Simulation summary

CrN (#139) by HSE03 -> maximum atom-resolved spin moment 2.538 μB; vs experimental value: CrN (orthorhombic antiferromagnetic, Pnma): ordered moment 2.36 μB (for Cr, neutron diffraction)
EuGe2Ir2 (#69) by r²SCAN -> mean atomic volume 18 Å3/atom
Al2GaIr3Rh3Sc3 (#44) by r²SCAN -> formation energy from the elements -1.1 eV atom⁻¹
rutile GeO2 (P42/mnm), -2% uniaxial strain along [001] by SG4 -> calculated minimum direct band gap 1.830 eV; vs experimental value: unstrained GeO2 (rutile, P42/mnm): band gap 4.68 eV
GeMgO3 (#11), (001) in-plane biaxial strain of +1.2% by HISS -> calculated energy band gap 6.2 eV; vs experimental value: unstrained GeMgO3 (Pbca): optical gap 5.68 eV (polycrystal, 295 K, diffuse reflectance)
GaHf2Ni (#123) by PBEsol -> mean atomic volume 16 Å3/atom
MgCd2Zn3Te6 (P3m1) by mBEEF -> calculated energy band gap 1.4 eV
ordered HgSe0.75Te0.25 (#160) by HSE06 -> formation energy from the elements -0.3 eV atom⁻¹
BaCaSe4Sr2 (#10), under uniaxial strain of -3% in the [100] direction, other dimensions fixed by PET-OMAD-S+D3(BJ) (machine-learned potential) -> strain energy 7.232 meV atom⁻¹, uniaxial stress (+ tensile, − compressive) -2.742 GPa
C3NbSi2 (#119) by r²SCAN -> electronic density of states near the Fermi level (within about 0.2 eV) 0.479 states/eV per atom, shear modulus (VRH average) 88.27 GPa, VRH-averaged elastic modulus E 231.9 GPa, elastic constant C11 394.7 GPa, elastic constant C12 67.09 GPa, elastic constant C13 155.9 GPa
TiVW6 (#123) by PBEsol -> shear modulus (VRH average) 111.3 GPa, VRH-averaged elastic modulus E 294.9 GPa, elastic constant C11 427.9 GPa, elastic constant C12 224.3 GPa, elastic constant C13 193.3 GPa, elastic constant C33 444.5 GPa
CdPb4STe4 (#166), (0001) in-plane biaxial strain of +0.8% by GW (G0W0@r2SCAN) -> calculated energy band gap 1.0 eV
BaGa2MgZn (#119), under uniaxial strain of +2% in the [110] direction, other dimensions fixed by MS-B86bl -> electronic density of states near the Fermi level (within about 0.2 eV) 0.439 states/eV per atom
AgPd (#156) by PBEsol -> electronic density of states near the Fermi level (within about 0.2 eV) 0.750 states/eV per atom, average Fermi velocity 4.285 10⁵ m/s, ħω_p (directional average) 5.740 eV, unscreened plasma energy in the basal plane 6.102 eV, free-carrier plasma energy in the c direction 4.938 eV, ρ0λ averaged over transport directions 9.080 10⁻¹⁶ Ω m²
Cd5MgS4Te2 (#25) by TASK -> calculated energy band gap 2.1 eV
Al2Cs2P2S (#12), (001) in-plane biaxial strain of +2% by r²SCAN (remark: without LO-TO splitting) -> highest phonon wavenumber at q = 0 (without LO–TO splitting) 419 1/cm